Calculated properties

TiNiCo4 intermetallic (F-43m)
functional: DFT-PBEsol
mean atomic volume: 11.4 Å3/atom

TaNbSi2C4 (P3m1), -4.5% biaxial strain in the (10-10) plane
functional: TM
mean atomic volume: 11.4 Å3/atom

SiS2 (P4_2/nmc)
functional: r2SCAN+D3(BJ)
mean atomic volume: 20.7 Å3/atom
lab value: SiS2 (I-42d): volume = 21.34 Å³/atom (diffraction)

orthorhombic CsPbBr3, +2.4% [100] uniaxial strain
functional: PET-OMAD-S+D3(BJ) (machine-learned potential)
mean atomic volume: 34.5 Å3/atom
lab value: unstrained CsPbBr3 (Pnma): volume = 39.83 Å³/atom (diffraction)

ordered PbSbO2I0.5Br0.5 (Pm)
functional: DFT (LDA)
remark: doubtful: it relaxed to a cell whose proportions differ from the given one's by over 8%
mean atomic volume: 22.1 Å3/atom

In2Al3As2Sb3 (R3m), -3% biaxial strain in the (0001) plane
functional: DFT-r2SCAN
mean atomic volume: 27.8 Å3/atom

Hf2SnPtSe8 (hafnium tin platinum selenide) (P3m1)
functional: rVV10
mean atomic volume: 25.2 Å3/atom

LiGeNO (Pmmn)
functional: MACE-MPA-0 (machine-learned potential)
mean atomic volume: 9.2 Å3/atom

AgZn3InS5 (silver zinc indium sulfide) (P1), under 2 GPa
functional: DFT-r2SCAN
mean atomic volume: 20.9 Å3/atom

ordered Na0.5Rb0.5BiS2 (C2)
functional: DFT-PBEsol
mean atomic volume: 28.0 Å3/atom

ScIrCoAl (I-4m2)
functional: vdW-DF3-opt1
mean atomic volume: 13.9 Å3/atom

BaSr2Pb3SeS5 (Cm)
functional: DFT-HSE06
mean atomic volume: 28.6 Å3/atom

SrPbP (strontium lead phosphide) (P4/nmm), under 4.5 GPa
functional: DFT-r2SCAN
mean atomic volume: 27.6 Å3/atom

ZrTaAg intermetallic (P4/nmm)
functional: DFT-r2SCAN
mean atomic volume: 19.2 Å3/atom

wurtzite InAs (P63mc), -1.6% uniaxial strain along [0001]
functional: DFT-r2SCAN
mean atomic volume: 28.2 Å3/atom
lab value: unstrained InAs (F-43m): volume = 27.79 Å³/atom (diffraction)

Sn4Ge7Si (P3m1)
functional: PET-OMat-S (machine-learned potential)
mean atomic volume: 27.6 Å3/atom